AuAg (R-3m)
functional: PET-OMat-S (machine-learned potential)
ΔHf: -0.05 eV per atom
experiment: Ag0.5Au0.5 (alloy, Fm-3m): formation enthalpy -0.95 kcal/mol (solid solution)

TiZrSe3Te (P21/m)
functional: SevenNet-0 (machine-learned potential)
remark: doubtful: it includes the strain energy of another functional's geometry
ΔHf: -1.09 eV per atom

willemite-II Si3N4
functional: PBE+D3
remark: doubtful: it includes the strain energy of another functional's geometry
ΔHf: -1.13 eV per atom
experiment: Si3N4 (P63): formation enthalpy -828 kJ/mol (powder, 298.15 K, fluorine combustion calorimetry)

A-type Sc2O3
functional: DFT-PBEsol
ΔHf: -3.55 eV per atom
experiment: Sc2O3 (C-type, Ia-3): formation enthalpy -1906 kJ/mol

Ga3InAs4 (Cc)
functional: PBE+D4
remark: doubtful: it includes the strain energy of another functional's geometry
ΔHf: -0.24 eV per atom

Y4Te2Se (R-3m)
functional: PET-MAD-S 1.6 (machine-learned potential)
ΔHf: -1.43 eV per atom

NbSeTe (P3m1)
functional: DFT (r2SCAN)
remark: doubtful: it includes the strain energy of another functional's geometry
ΔHf: -0.72 eV per atom

NiY2SiS6 (P4/mmm)
functional: DFT-PBEsol
ΔHf: -0.94 eV per atom